SevenNet-0 (machine-learned potential) predicts that ZrPtZn [P-62m] has a formation energy of -0.82 eV per atom.
DFT-LDA predicts that HfScSi [Ima2, orthorhombic] (remark: doubtful: it includes the strain energy of another functional's geometry) has a formation energy of -0.64 eV per atom.
RPA@r2SCAN gives Hf2MoC3 [P-3m1, trigonal] a formation energy of -0.71 eV per atom.
r2SCAN-L predicts that Y6SnGeC2 [Fm-3m, cubic] has a formation energy of -0.70 eV per atom.
AM05 predicts that GaVO4 [Cmcm] (remark: doubtful: it includes the strain energy of another functional's geometry) has a formation energy of -2.23 eV per atom.
r2SCAN+SOC predicts that InGa3P3Bi [R3m, rhombohedral] has a formation energy of -0.26 eV per atom.
HSE06 hybrid DFT gives LuTaAs2 [P63/mmc] a formation energy of -0.99 eV per atom.
DFT-LDA predicts that TaRhAuMn [I-4m2, tetragonal] (remark: doubtful: it includes the strain energy of another functional's geometry) has a formation energy of -0.17 eV per atom.
LAK predicts that Ga2AlInN2As2 [Pm, monoclinic] (remark: doubtful: it includes the strain energy of another functional's geometry) has a formation energy of -0.43 eV per atom.
r2SCAN meta-GGA predicts that Al2B2P3Sb [R3m, rhombohedral] has a formation energy of -0.24 eV per atom.
r2SCAN+rVV10 predicts that HfTiMnNi [P4mm, tetragonal] has a formation energy of -0.28 eV per atom.
PET-OMAD-S (machine-learned potential) gives CsLaSe2 [R-3m, rhombohedral] a formation energy of -1.69 eV per atom.
HSE06 hybrid DFT gives ZrWSe3Te [P3m1, trigonal] (remark: doubtful: it includes the strain energy of another functional's geometry) a formation energy of -0.75 eV per atom.
r2SCAN meta-GGA predicts that Li6AsP [P-3m1, trigonal] (superlattice, 2/2 stacking) has a formation energy of -0.83 eV per atom.
HSE06 hybrid DFT gives NbMo3C2N2 [P-3m1, trigonal] (remark: doubtful: it includes the strain energy of another functional's geometry) a formation energy of -0.36 eV per atom.
DFT (PBEsol) predicts that RbK2Cu3As2 [R-3m] has a formation energy of -0.28 eV per atom.
HSE06 hybrid DFT predicts that Pd10MgZn [C2/m] has a formation energy of -0.37 eV per atom.
OFR2 predicts that YCuSi [P-6m2, hexagonal] (remark: doubtful: it relaxed to a cell whose proportions differ from the given one's by over 8%) has a formation energy of -0.70 eV per atom.
r2SCAN meta-GGA predicts that Zn5S2Se3 [I-4m2, tetragonal] has a formation energy of -0.90 eV per atom.
Experimentally, Sn2S3 (Pnma) has a formation enthalpy of -254.5 kJ/mol, or -0.5275 eV/atom (powder, 298 K, Knudsen effusion mass loss). optB86b-vdW predicts that Sn2S3 [C2/m, monoclinic] has a formation energy of -0.55 eV per atom.
PET-OMAD-S+D3(BJ) (machine-learned potential) predicts that Mg2Zn4Se4STe [P1, triclinic] has a formation energy of -0.78 eV per atom.
r2SCAN meta-GGA predicts that NbRh2Cu [Fm-3m, cubic] has a formation energy of -0.41 eV per atom.
AM05 gives Y2Mn3FeAl4C2 [Fmmm, orthorhombic] (remark: doubtful: it includes the strain energy of another functional's geometry) a formation energy of -0.36 eV per atom.
r2SCAN+D3(BJ) gives V2Se3Te [P-6m2, hexagonal] a formation energy of -0.70 eV per atom.